## K4NiO4 [C2/m], nonmagnetic calculation
MS0 results
average DOS within approximately ±0.4 eV of the Fermi level: 0.974 states/eV per atom

## Sc2Ti2Ni7Pd5 [I-42m], (001) plane strained biaxially by -1.5%
PBEsol results
mean atomic volume: 12.9 Å3/atom

## AuAs3O6 [P2/m]
PBEsol results
average first-shell bond length around the As site: 2.268 Å

## SrNbF6 [Fm-3m]
r2SCAN results
GH: 18.38 GPa
VRH Young's modulus: 49.47 GPa
elastic modulus C11: 143.8 GPa
elastic modulus C12: 8.48 GPa
elastic modulus C44: 4.41 GPa
νH: 0.346

## Ag2MnSnS4 [I-4]
PBEsol results
GH: 14.86 GPa
VRH Young's modulus: 41.35 GPa
maximum spin magnetic moment on a single atom: 3.981 Bohr magnetons
νH: 0.391
vL (polycrystal): 4.170 km/s
vt (polycrystal): 1.765 km/s

## Cd2As3I [C2/c], (010) plane strained biaxially by +2%
PET-OMAD-S+D3(BJ) (machine-learned potential) results
mean atomic volume: 25.3 Å3/atom
expt.: unstrained Cd2As3I (C2/c): volume = 26.35 Å³/atom (diffraction)

## Mg2Pd [Fm-3m]
LDA results
mean atomic volume: 19.8 Å3/atom

## Sc3Rh2Pt [P4/mmm]
PET-OMAD-S (machine-learned potential) results
lowest q = 0 optical phonon frequency ν_opt (minus sign if imaginary): 76.31 cm-1

## Cu4MnTe3Se [Cm]
r2SCAN results
average DOS within approximately ±0.2 eV of the Fermi level: 0.409 states/eV per atom
DOS spin polarization near EF: 32.77 %
maximum spin magnetic moment on a single atom: 3.867 Bohr magnetons

## RuPd2NiSi4 [Pm], -0.5% [010] uniaxial strain
PBEsol results
mean atomic volume: 13.5 Å3/atom

## Ba2ZnO3 [Immm], +2% [100] uniaxial strain, lateral dimensions fixed
PET-OMat-S (machine-learned potential) results
ΔE vs. the undeformed cell: 2.470 meV atom⁻¹
uniaxial tensile stress (negative in compression): 2.138 GPa

## P4N6O [Pnnm]
PBEsol results
electron effective mass: 0.62 m0